First-principles data

[MACE-MPA-0 (machine-learned potential)] HfPt8Ta3 (Immm): E_form = -0.84 eV/atom
[DFT (r2SCAN)] FeNi2Te4 (C2/m), at 5 GPa (remark: without LO-TO splitting): highest-frequency Γ mode without LO–TO splitting = 230 cm^-1
[MACE-MPA-0 (machine-learned potential)] H6NaRb2Rh (P-3m1): elastic tensor component C44 = 3.32 GPa, ω_max(Γ) of the simulation cell = 1764 cm^-1, Poisson's ratio from the Hill-averaged bulk and shear moduli = 0.299, longitudinal sound speed in the polycrystalline material = 2.937 km s⁻¹, polycrystalline shear wave velocity = 1.572 km s⁻¹, Debye temperature Θ_D from the average sound velocity = 201.8 K
[PET-OMAD-S (machine-learned potential)] zincblende CuI, at 2 GPa (remark: without LO-TO splitting): highest-frequency Γ mode without LO–TO splitting = 159 cm^-1; vs observed: CuI (F-43m) at ambient pressure: highest zone-centre phonon 133 cm⁻¹ (single crystal, 80 K, Raman)
[hybrid DFT (HSE06)] In7As2Sb5 (R3m), -1.5% uniaxial strain along [11-20]: strain energy E_s = 1.734 meV/atom, applied uniaxial stress (σ > 0 for tension) = -1.112 GPa
[hybrid DFT (HSE06)] InNi5Te (P4/mmm): elastic tensor component C33 = 195.2 GPa, elastic tensor component C44 = 62.03 GPa, Poisson's ratio from the Hill-averaged bulk and shear moduli = 0.370, longitudinal sound speed in the polycrystalline material = 4.751 km s⁻¹, polycrystalline shear wave velocity = 2.156 km s⁻¹, Debye temperature Θ_D from the average sound velocity = 300.9 K
[DFT (r2SCAN)] GaAl3N4 (Amm2), +2% uniaxial strain along [100], other dimensions held: strain energy E_s = 5.183 meV/atom, applied uniaxial stress (σ > 0 for tension) = 7.952 GPa
[MACE-MPA-0 (machine-learned potential)] CdCo3Ge2 (P6/mmm) (remark: without LO-TO splitting): highest-frequency Γ mode without LO–TO splitting = 265 cm^-1